Simulation summary

formula; symmetry; case; method; remark; result; experiment
Pt4Cu3Al; I4/mmm; -1% biaxial strain in the (001) plane; DFT (r2SCAN); -; strain normal to the (001) plane 1.706 %; -
TiCo2Al2; R3m; -; PET-OMat-S (machine-learned potential); -; "elastic constant C11 188.2 GPa; elastic constant C12 68.34 GPa; elastic constant C13 92.01 GPa; elastic constant C33 250.0 GPa; elastic constant C44 31.10 GPa"; -
Ga5AgSeS7; R3m; -; DFT (r2SCAN); -; calculated band gap 0.5 eV; -
RaSrSTe; R3m; -; DFT (r2SCAN); -; electron effective mass 0.42 electron masses; -
zinc ferrite; Imma; -; hybrid DFT (HSE06); -; "calculated smallest direct gap 2.688 eV; shear modulus (Hill average) 74.12 GPa; Young's modulus (Hill average) 197.3 GPa; largest spin moment on one atom 4.125 μB; Poisson's ratio (Hill average) 0.331; longitudinal speed of sound in a polycrystal 7.367 km/s"; "ZnFe2O4 (Fd-3m): shear modulus 62.5 GPa (single crystal, Hill average of ultrasonic elastic constants of Watanabe et al.), longitudinal speed of sound 7.276 km/s (Hill average of ultrasonic elastic constants of Li et al.); ZnFe2O4 (spinel, Fd-3m): smallest direct gap 2.33 eV (ceramic, optical, partially inverted spinel, diffuse reflectance), ordered moment 4 μB (for Fe, extrapolated to 0 K)"
LiNa2AgO2; I4/mmm; -; DFT-LDA; -; calculated band gap 1.9 eV; -
Al5GaN5As; P1; -; r2SCAN+D4+SOC; -; formation energy -1.1 eV per atom; -
Ti3ZrBi2P2; P-6m2; -; hybrid DFT (HSE06); -; density of states within about 0.4 eV of the Fermi level 0.352 states/eV per atom; -
ScGe2BiTe5; P3m1; -3% (0001) biaxial strain, out-of-plane dimension fixed; rev-vdW-DF2; doubtful: two programs disagree under rev-vdW-DF2; electron effective mass 1.23 electron masses; -
Ni3AuInBi; P-6m2; -; DFT (PBEsol); -; density of states within about 0.2 eV of the Fermi level 0.547 states/eV per atom; -
TiRuO3; R3c; -; DFT (r2SCAN); -; electron effective mass 1.44 electron masses; -
PuMg2; Fd-3m; -; hybrid DFT (HSE06); -; volume 26 Å³ per atom; -
PbZrS3; Pm-3m; -; DFT (r2SCAN); doubtful; electron effective mass 0.29 electron masses; -
K2TeO2F4; I4/m; -; DFT (PBEsol); without LO-TO splitting; highest zone-center phonon 812 cm⁻¹; -
Pt5Ni2; I4/mmm; +1% [110] uniaxial strain; DFT (PBEsol); -; mean transverse strain -0.398 %; -
Ca3In; Cmcm; -; BEEF-vdW; doubtful: it includes the strain energy of another functional's geometry; formation energy -0.2 eV per atom; -
InSbF6; R-3; -; DFT (r2SCAN); -; volume 16 Å³ per atom; -
BaBi2Al2O7; R32; -2% [0001] uniaxial strain; SevenNet-0 (machine-learned potential); -; volume 18 Å³ per atom; -
WTa2S4Se2; P3m1; -; r2SCAN+D3(BJ); -; density of states within about 0.2 eV of the Fermi level 0.563 states/eV per atom; -
Au5Cu3; I4mm; -; BLYP; -; density of states within about 0.2 eV of the Fermi level 0.271 states/eV per atom; -
PbCa3O4; Pm-3m; -; rSCAN; -; volume 15 Å³ per atom; -
palladium sulfide; P6_3/mmc; -2% isotropic strain within the (0001) plane; DFT (r2SCAN); -; "density of states within about 0.2 eV of the Fermi level 0.494 states/eV per atom; energy relative to the unstrained cell 6.244 meV/atom; mean in-plane stress, positive in tension -3.116 GPa"; -
TaW2S2Se4; P3m1; -; r2SCAN+D3(BJ); -; "lattice constant a 3.306 Å; lattice constant c 19.64 Å; density 8.296 g/cm³; mean distance to the nearest neighbour 2.507 Å; shortest distance from S to its first shell of neighbours 2.461 Å; longest distance from S to its first shell of neighbours 2.463 Å"; -
Co4Ni4N; I4/mmm; +3.6% uniaxial strain along [001]; hybrid DFT (HSE06); -; magnetic moment 1.2 μB per atom; -